Co2Al5 (P63/mmc) | GGA-PBE | unit-cell edge length a 7.675 Å | c lattice constant 7.588 Å; vs lab value: a = 7.656, c = 7.593 Å
indium trihydroxide (In(OH)3) (R-3), using the r²SCAN-relaxed structure | G₀W₀@PBE | computed E_gap 5.26 eV; vs lab value: In(OH)3 (cubic, Im-3): band gap = 4.99 eV (powder, UV-vis diffuse reflectance)
Cu2ZnSnSe4 (I-42m) | LAK | cell volume per atom 24.4 Å³ per atom; vs lab value: volume = 22.93 Å³/atom (diffraction)
KOs2O6 (Fd-3m) | revPBE+D3 | cell volume per atom 14.6 Å³ per atom; vs lab value: volume = 14.25 Å³/atom (diffraction)
Na3Li(SO4)2·6H2O (R3c) | r²SCAN | G_iso 16.5 GPa | isotropic modulus of elasticity E 42.7 GPa | isotropic Poisson's ratio 0.293 | elastic constant C11 58.9 GPa | elastic constant C12 23.6 GPa | elastic constant C13 21.3 GPa
hcp Y (P63/mmc) | r2SCAN, Reuss's bound at 300 K | bulk modulus B0 40 GPa; vs lab value: bulk modulus = 41.2 GPa (298 K)
α-dysprosium | r²SCAN | bulk modulus B0 42 GPa; vs lab value: bulk modulus = 40.327 GPa (298 K, isothermal)
caesium thiocyanate (CsSCN) (Pnma) | r²SCAN | cell volume per atom 26.7 Å³ per atom; vs lab value: volume = 26.31 Å³/atom (diffraction)
hexavanadium tridecaoxide (V6O13) (C2/m) | BLYP | G_iso 56.2 GPa | isotropic modulus of elasticity E 148 GPa | isotropic Poisson's ratio 0.313 | elastic constant C11 266 GPa | elastic constant C12 153 GPa | elastic constant C13 85.0 GPa
Na2SrGeS4 (R3c) | r2SCAN+D3 | heat of formation -1.42 eV/atom
CeCoIn5 (P4/mmm) | rVV10 | unit-cell edge length a 4.672 Å | c lattice constant 7.623 Å; vs lab value: a = 4.613, c = 7.551 Å (time-of-flight neutron powder diffraction)
ThCr2Si2-type BaPd2As2 | rev-vdW-DF2 | longitudinal sound speed 3.92 km s⁻¹ | transverse speed of sound 2.10 km s⁻¹ | T_Debye 250 K; vs lab value: BaPd2As2 (ThCr2Si2-type tetragonal, I4/mmm): Debye temperature = 137 K (single crystal, calorimetric, specific heat)
cubanite (CuFe2S3) | r2SCAN0 | bulk modulus B0 68 GPa; vs lab value: bulk modulus = 55.3 GPa (cubanite, single crystal, isothermal, pressure derivative assumed 4, static compression)
Ni2NbAl (Fm-3m) | GGA-PBEsol | cell volume per atom 13.0 Å³ per atom
wulfenite (lead molybdenum oxide) (I41/a) | PBE0 | cell volume per atom 15.1 Å³ per atom; vs lab value: volume = 14.90 Å³/atom (diffraction)
siderite (FeCO3) (R-3c) | PBE+U, under hydrostatic pressure | bulk modulus B0 98 GPa; vs lab value: bulk modulus = 123.7 GPa (siderite, isotropic polycrystal average)
orthorhombic trichromium dicarbide | BLYP | elastic constant C33 422 GPa | elastic constant C44 196 GPa | elastic constant C66 198 GPa
Cu (Fm-3m) | LAK | longitudinal sound speed 4.89 km s⁻¹ | transverse speed of sound 2.45 km s⁻¹ | T_Debye 343 K; vs lab value: longitudinal speed of sound = 5.01 km/s (approximate), transverse speed of sound = 2250 m/s (polycrystal, ultrasonic), Debye temperature = 344 K (calorimetric, limit T to 0 K)
Th2Se5 (Pbcn) | rVV10 | cell volume per atom 25.6 Å³ per atom; vs lab value: volume = 24.07 Å³/atom (diffraction)
1T-TiSe2 (P-3m1) | B3LYP (remark: it relaxed far from the starting structure) | computed minimum direct band gap 0.90 eV; vs lab value: TiSe2 (P-3c1): band gap = 0.15 eV (film, 1 layer, 10 K, ARPES)
dirubidium carbonate (Rb2CO3) (P21/c) | AM05 | cell volume per atom 18.9 Å³ per atom; vs lab value: volume = 17.97 Å³/atom (diffraction)
antifluorite sodium monoxide | revPBE+D3 | computed minimum direct band gap 2.25 eV
CsCl-type ruthenium monoaluminide | r2SCANh | heat of formation -0.79 eV/atom; vs lab value: formation enthalpy = -120 kJ/mol
niobium triselenide (NbSe3) (P21/m) | rVV10 | heat of formation -0.63 eV/atom